Q: What does PBEsol+U give for PbLa2TiO6 (space group #14)?
A: The mean electron mass is 0.74 electron masses.

Task: estimate the PET-MAD-S 1.6 (machine-learned potential) result for Sc4As3S (space group #65).
Answer: bulk modulus 85 GPa

Task: estimate the DFT (PBEsol) result for HgAl2Se2 (space group #166) (remark: doubtful: it relaxed to a cell whose proportions differ from the given one's by over 8%).
Answer: bulk modulus 20 GPa

Q: What does r2SCAN meta-GGA give for cubic perovskite CsMgCl3 (space group Pm-3m) (at 2 GPa) (remark: without LO-TO splitting)?
A: The top optical phonon is 271 cm⁻¹.

Q: What does r2SCAN meta-GGA give for 2H-VTe2 (space group #194) (remark: doubtful: it includes the strain energy of another functional's geometry)?
A: The energy of formation is -0.41 eV per atom.

Task: estimate the DFT-LDA result for Ga5P2As2Sb (space group #119).
Answer: hole mass (harmonic mean over directions) 0.109 m_e

Q: What does EAM (force field) give for Mo4Cu (space group #87)?
A: The shear modulus (Hill average) is 99.17 GPa, the Young's modulus (Hill average) is 253.6 GPa, the elastic constant C11 is 317.1 GPa, the elastic constant C12 is 123.5 GPa, the elastic constant C13 is 122.1 GPa and the elastic constant C33 is 348.5 GPa.

Task: estimate the DFT (PBEsol) result for In7P2As3Sb2 (space group #160) (-0.75% [1-100] uniaxial strain).
Answer: calculated band gap 0.00 eV

Q: What does LDA (VWN) give for Au2Ag2Al (space group I4/mmm)?
A: The density of states within about 0.2 eV of the Fermi level is 0.265 states/eV per atom.

Task: estimate the WC result for Mg2CdTeSe2 (space group #4).
Answer: energy of formation -0.89 eV per atom

Task: estimate the HSE06 hybrid DFT result for RbMgSbI6 (space group #149) (at p = 6 GPa).
Answer: calculated smallest direct gap 2.770 eV

Q: What does vdW-DF-cx give for Au3Cu5 (space group #65) (remark: doubtful: it includes the strain energy of another functional's geometry)?
A: The energy of formation is -0.05 eV per atom.

Q: What does r2SCAN meta-GGA give for ZnAlSbTe (space group #160)?
A: The energy of formation is -0.41 eV per atom.

Task: estimate the DFT (PBEsol) result for BaSrCaB2O6 (space group #8).
Answer: calculated band gap 3.99 eV

Task: estimate the PET-OMAD-S (machine-learned potential) result for TaW2Mo (space group #6).
Answer: bulk modulus 257 GPa

Task: estimate the AM05 result for BiTeF (space group #186) (ε_biax = -2% in the (0001) plane).
Answer: energy relative to the unstrained cell 5.622 meV/atom and mean in-plane stress, positive in tension -1.639 GPa

Q: What does DFT (PBEsol) give for Bi2O2Se (space group #139) (ε_biax = +1% in the (100) plane)?
A: The lowest optical phonon at the zone centre (negative if imaginary) is 40.12 cm⁻¹.

Task: estimate the MS0 result for NaAg2Cl3 (space group I4/mmm).
Answer: energy of formation -0.94 eV per atom

Q: What does PET-OMat-S+D3(BJ) (machine-learned potential) give for KRbSrCd2S4 (space group #8)?
A: The bulk modulus is 27 GPa.

Task: estimate the r2SCAN meta-GGA result for Sc3Ni2Zn (space group #123) (remark: without LO-TO splitting).
Answer: top optical phonon 269 cm⁻¹

Task: estimate the HSE12s result for Ta2Nb2CN (space group Imm2) (on the lattice of Ta2Mo2CN).
Answer: calculated band gap 0.00 eV

Task: estimate the r2SCAN meta-GGA result for MnSi (space group #221).
Answer: bulk modulus 257 GPa
In the lab, MnSi (P213) shows a bulk modulus of 164 GPa.

Q: What does rMGGAC give for CsIF (space group #139)?
A: The calculated band gap is 2.84 eV.

Task: estimate the PET-MAD-S 1.6 (machine-learned potential) result for SrAg2Al3 (space group #191) (keeping the SrPd2Al3 lattice) (remark: without LO-TO splitting).
Answer: top optical phonon 353 cm⁻¹